We ran PBEsol on W3Mo2 (space group I4/mmm) (remark: doubtful) and found that its electronic density of states near the Fermi level (within about 0.4 eV) is 0.528 states/eV per atom.
When L21 TiFe₂Sn is calculated with r2SCAN, the electronic density of states near the Fermi level (within about 0.4 eV) is 0.134 states/eV per atom.
We ran r2SCAN on the (112̄0) surface of GeSb₂Se₄ (space group R3̄m) (9.6-Å-thick slab) (remark: doubtful: it includes the strain energy of another functional's geometry) and found that its γ_surf is -0.15 J/m^2.
When the (010) surface of Ga3Al2P4As (space group Cm) (7.8 Å film) is calculated with HSE06@PBE, the calculated band gap is 1.95 eV.
When TiCrSe₂ (space group P3̄m1) is calculated with PBE, the average volume per atom is 18.1 Å^3/atom.
We ran LDA on the (010) surface of NiZnS₄ (space group P2₁/c) (11.4-Å-thick slab) and found that its vacuum work function is 4.94 eV.
When InGaAlPAs₂ (space group Cc) is calculated with PBEsol, the average volume per atom is 23.5 Å^3/atom.
When the (100) surface of t-zirconia (9.1-Å-thick slab) is calculated with PBE, the average nearest-neighbor distance ⟨d_NN⟩ is 2.065 Å, the extent of the slab's atomic coordinates along the surface normal is 7.391 Å and the shortest nearest-neighbor distance is 2.015 Å.
We ran PBEsol on the N_{O} defect in anti-CdCl2-type cesium oxide (doped with 14.3% nitrogen) and found that its net spin magnetic moment per cell is 1 Bohr magnetons and its largest atomic spin magnetic moment is 0.591 Bohr magnetons.
When the (11-20) surface of CoAl (space group P-6m2) (4.1 Å film) is calculated with PBEsol, the vacuum work function is 4.21 eV.
When the (001) surface of PdAu2 (space group Cmcm) (8.2 Å film) is calculated with LDA, the vacuum work function is 5.54 eV.
We ran PBE on the (112̄0) surface of SrZn₂Sb₂ (space group P3̄m1) (9.1-Å-thick slab) and found that its calculated minimum direct band gap is 0.790 eV. When bulk SrZn2Sb2 (P-3m1) is measured, the band gap is 0.27 eV (polycrystal, thermal gap from the Seebeck maximum).
We ran PBE0@PBE on the (112̄0) surface of Al₂GaP₂As (space group P3m1) (7.9-Å-thick slab) and found that its electron affinity is 3.65 eV.
When the (100) surface of Si₂CGe (space group Pmn2₁) (8.6-Å-thick slab) is calculated with PBE, the γ_surf is 0.98 J/m^2.
When the (110) surface of chalcopyrite cadmium tin arsenide (4.3-Å-thick slab) is calculated with PET-OMAD-S (machine-learned potential), the γ_surf is 0.46 J/m^2.
When the Seᵢ (q = 0) defect in 1T-platinum diselenide (space group P3̄m1) (in the platinum-rich limit, using a cell of 27 atoms) is calculated with PBE+D3(BJ), the ΔE_f is 3.74 eV.
When ScZnInO4 (space group R3m) is calculated with MACE-MPA-0 (machine-learned potential) (remark: without LO-TO splitting), the ω_max(Γ) is 561 1/cm.
We ran PBE on the (100) surface of ordered Hf₀.₅Zr₀.₅O₂ (space group P2₁) (15.3-Å-thick slab) and found that its average nearest-neighbor distance ⟨d_NN⟩ is 2.060 Å, its extent of the slab's atomic coordinates along the surface normal is 14.49 Å and its shortest nearest-neighbor distance is 1.948 Å.
We ran RPBE on AlB₂P₃ (space group I4̄m2) and found that its reciprocal of the direction-averaged inverse hole effective mass is 0.325 m₀.
We ran PBE+rVV10L on a sheet of α-tin monoxide (space group P4/nmm) (N = 4 layers) and found that its calculated band gap is 0.26 eV. In the lab, SnO (P4/nmm) shows an optical gap of 4.2 eV (nanostructure, 1 layer, electron energy-loss onset).
When the Sc_{Y} (q = 0) defect in YSc₂InN₄ (space group R3m) (32-atom supercell, referenced to the pure elements) is calculated with LDA (remark: doubtful: it includes the strain energy of another functional's geometry), the ΔE_f is -0.05 eV.
We ran HSE06 on Sb substituting for Ti in geikielite (MgTiO3) (space group R-3) (1 in 8) and found that its net spin magnetic moment per cell is 1 Bohr magnetons and its largest atomic spin magnetic moment is 0.229 Bohr magnetons.
We ran SCC-DFTB (tight binding) on carbon (space group I4₁/amd) (-1% biaxial strain in the (001) plane) and found that its calculated maximum gap around the Fermi energy is 6.876 eV and its calculated electronic gap between occupied and empty levels is 6.876 eV. Measurements on unstrained C (diamond, Fd-3m) find a band gap of 5.33 eV.
When the (101̄0) surface of ordered Zr₀.₅Ti₀.₅N (space group R3̄m) (3.6-Å-thick slab) is calculated with PBE, the vacuum work function is 3.70 eV.